Simulation summary

When ordered Mg0.5Zn0.5SnO3 [No. 146] is calculated with rigid-ion Morse (force field), the shear modulus (Hill average) is 64.34 GPa, the Young's modulus (Hill average) is 168.8 GPa, the elastic constant C11 is 288.3 GPa, the elastic constant C12 is 115.1 GPa, the elastic constant C13 is 81.45 GPa and the elastic constant C33 is 228.0 GPa.

We ran PET-OMAD-S+D3(BJ) (machine-learned potential) on GeO8PbSi2 [No. 6] and found that its lowest optical phonon at the zone centre (negative if imaginary) is 120.8 cm⁻¹.

We ran SevenNet-l3i5 (machine-learned potential) on Al2BGaP4 [No. 8] and found that its energy of formation is -0.37 eV per atom.

When LuO3Y [No. 156] (biaxially strained by -1% in the (0001) plane) is calculated with GW (G0W0@PBE) (remark: doubtful: the result may have an error that comes from the set-up or the analysis), the calculated smallest direct gap is 4.349 eV.

When hcp yttrium [No. 194] is calculated with WC, the density of states within about 0.2 eV of the Fermi level is 1.946 states/eV per atom and the mean Fermi velocity is 2.587 10⁵ m/s.

When zinc pyroarsenate [No. 12] ((010) biaxial strain, ε∥ = +2.4%, ε⊥ = 0) is calculated with PBE+D3(BJ), the hole mass (harmonic mean over directions) is 1.843 m_e.

Measurements on unstrained Ca3Cu2O4Cl2 (I4/mmm) find a band gap of 1.4 eV (single crystal, 77 K, scanning tunnelling spectroscopy). When Ca3Cu2O4Cl2 [I4/mmm] (+1.2% uniaxial strain along [001]) is calculated with DFT-LDA, the calculated band gap is 0.00 eV.

When Mo4Se7Te [Cm] (-1% uniaxial strain along [001]) is calculated with r2SCAN+D3(BJ) (remark: doubtful), the mean electron mass is 0.59 electron masses.

When ordered NaTa0.5Nb0.5O3 [No. 146] is calculated with r2SCAN meta-GGA, the mean electron mass is 0.75 electron masses.

When AsBa3O8P [No. 160] (+1.5% uniaxial deformation along [0001]) is calculated with GGA-PBE, the mean electron mass is 0.51 electron masses.

We ran GGA-PBEsol on Ga3AlO6 [Cm] (+2% uniaxial strain along [010]) and found that its mean electron mass is 0.27 electron masses.

We ran r2SCAN meta-GGA on CoF6FeRb2 [No. 225] and found that its largest spin moment on one atom is 4.030 μB.

We ran GGA-PBE on ordered W0.5Mo0.5Zn6 [No. 166] ((0001) biaxial strain, ε∥ = -4.5%, ε⊥ = 0) and found that its net moment is 0.02 μB per atom.

We ran WC on titanium orthosilicate [No. 65] and found that its mean electron mass is 0.82 electron masses.

When HfSSe [No. 156] ((0001) biaxial strain, ε∥ = +2%, ε⊥ = 0) is calculated with MS2, the calculated smallest direct gap is 1.740 eV.

We ran PBE+D3(BJ) on MgZnO2 [I-42d] and found that its elastic constant C33 is 165.6 GPa and its elastic constant C44 is 70.79 GPa.

We ran r2SCANh on AlAs2Ga2Sb [No. 44] and found that its calculated smallest direct gap is 1.337 eV.

We ran optB88-vdW on ordered W0.5Mo0.5 [No. 40] (biaxially strained by +1.6% in the (010) plane) and found that its calculated band gap is 0.00 eV.

We ran MACE-MPA-0 (machine-learned potential) on Au7InO4 [No. 12] and found that its lowest optical phonon at the zone centre (negative if imaginary) is -33.82 cm⁻¹.

When Pb4GeCSn2 [Pm] is calculated with GGA-PBEsol, the density is 8.995 g/cm³, the mean distance to the nearest neighbour is 2.629 Å, the lattice constant a is 8.096 Å, the lattice constant b is 3.430 Å, the lattice constant c is 8.207 Å and the β of the conventional cell is 111.2 °.

We ran GFN1-xTB (tight binding) on MoNbS4 [No. 187] (+0.5% uniaxial deformation along [11-20]) and found that its volume is 17.1 Å³ per atom.

When Al4N3P [Amm2] is calculated with vdW-DF2 (remark: without LO-TO splitting), the top optical phonon is 610 cm⁻¹.

When tantalum phosphide [No. 109] is calculated with PET-MAD-S 1.6 (machine-learned potential), the elastic constant C44 is 96.98 GPa, the Poisson's ratio (Hill average) is 0.256, the longitudinal speed of sound in a polycrystal is 5.164 km/s, the transverse speed of sound in a polycrystal is 2.958 km/s and the elastic Debye temperature is 390.8 K.

When MoSi2Ti [No. 26] (biaxially strained by +2.25% in the (100) plane) is calculated with GGA-PBE, the longest distance from Ti to its first shell of neighbours is 2.691 Å and the strain normal to the (100) plane is -3.097 %.

We ran GGA-PBE on ordered CdSe0.5Te0.5 [No. 115] and found that its lowest optical phonon at the zone centre (negative if imaginary) is 36.97 cm⁻¹.

We ran GGA-PBE on As2ScTl [No. 156] (at 4 GPa) and found that its density is 6.611 g/cm³, its mean distance to the nearest neighbour is 2.664 Å and its mean distance from the Tl site to its 4 nearest neighbours is 2.709 Å.

When SnSi2Ge3 [C222] (-1% biaxial strain in the (001) plane) is calculated with PET-OMat-S (machine-learned potential), the energy relative to the unstrained cell is 1.771 meV/atom and the mean in-plane stress, positive in tension is -1.146 GPa.

Experimentally, unstrained CrPb2O5 (phoenicochroite, C2/m) has a refractive index of 2.34 (single crystal, at 589 nm, least principal value). When CrPb2O5 [C2/m] (+0.8% uniaxial strain along [100]) is calculated with r2SCAN meta-GGA, the lowest optical phonon at the zone centre (negative if imaginary) is 39.11 cm⁻¹, the mean electronic relative permittivity is 4.892 and the long-wavelength refractive index (mean over directions) is 2.212.

When SiGe [P3m1] (+2% biaxial strain in the (10-10) plane) is calculated with GGA-PBE, the lowest optical phonon at the zone centre (negative if imaginary) is 65.76 cm⁻¹.

We ran rev-vdW-DF2 on CrMnP2S6 [No. 5] (biaxially strained by +1% in the (001) plane) and found that its net moment is 0.70 μB per atom.

When LaSn2NbO6 [P4/mmm] (on the lattice of LaPb2NbO6) is calculated with r2SCAN meta-GGA, the mean distance to the nearest neighbour is 2.246 Å and the mean distance from the Sn site to its 12 nearest neighbours is 3.070 Å.

We ran GGA-PBE on MnP-type iron monophosphide [No. 62] (remark: doubtful) and found that its density of states within about 0.2 eV of the Fermi level is 0.245 states/eV per atom.